- NiPt<sub>3</sub>Al<sub>8</sub> [No. 221]: HISS electronic DOS in a window of about ±0.4 eV centered on the Fermi energy 0.332 states/eV per atom, ω<sub>max</sub>(Γ) of the simulation cell 335.7 cm-1, formation energy referenced to the Fm-3m phases of PtAl<sub>2</sub> and NiAl<sub>2</sub> 5.674 meV/atom
- WAg3 [Pmmm]: optB86b-vdW electronic DOS in a window of about ±0.2 eV centered on the Fermi energy 0.598 states/eV per atom, average band velocity magnitude at E<sub>F</sub> 3.981 10⁵ m/s
- Cu<sub>2</sub>Au<sub>7</sub> [No. 162]: HSE06 θ<sub>D</sub> from the mean sound velocity 141.3 K
- La<sub>4</sub>Lu<sub>2</sub>O<sub>9</sub> [No. 156]: HSE06+BSE refractive index at λ = 589 nm from the Bethe–Salpeter equation 2.174
- BaSe<sub>3</sub> [No. 113]: ωB97X computed smallest direct gap 6.715 eV [experimental value: smallest direct gap = 1.7 eV (powder, optical absorption edge)]
- AcHgO6I [P312], +3% biaxial strain in the (0001) plane, other dimensions held: SCAN+rVV10 strain energy per atom 25.02 meV/atom, direction-averaged in-plane stress σ<sub>ip</sub> (positive for tension) 8.299 GPa
- CdHgSTe [No. 25], -0.8% equibiaxial strain in (001): PET-MAD-S 1.6 (machine-learned potential) lowest zone-centre optic mode frequency (negative when imaginary) 16.53 cm-1
- CaLaNO [No. 160]: SCAN+rVV10 computed smallest direct gap 2.129 eV
- Mo<sub>3</sub>AlNi<sub>2</sub> [No. 156]: r2SCAN (remark: without LO-TO splitting) highest optical phonon frequency at Γ 370 cm-1
- Ag<sub>2</sub>CuAl [No. 47]: PBEsol B<sub>0</sub> 125 GPa
- Ca<sub>2</sub>AuAs [No. 225]: WC lowest zone-centre optic mode frequency (negative when imaginary) 67.87 cm-1
- TiCuGaAl [No. 47]: LDA V/N 14 Å³/atom
- LaPdAl [P-6m2], on the lattice of LaPdGa: HSE06 electronic DOS in a window of about ±0.2 eV centered on the Fermi energy 0.688 states/eV per atom, average band velocity magnitude at E<sub>F</sub> 5.108 10⁵ m/s
- Sr<sub>8</sub>CoIrAu<sub>2</sub> [No. 139]: r2SCAN (remark: doubtful: the cell isn't fully relaxed) heat of formation -0.2 eV atom⁻¹
- PrRuSi [No. 129]: r2SCAN V/N 21 Å³/atom [experimental value: volume = 20.15 Å³/atom (diffraction)]
- W<sub>2</sub>MoPt [No. 47]: MACE-MPA-0 (machine-learned potential) (remark: without LO-TO splitting) highest optical phonon frequency at Γ 148 cm-1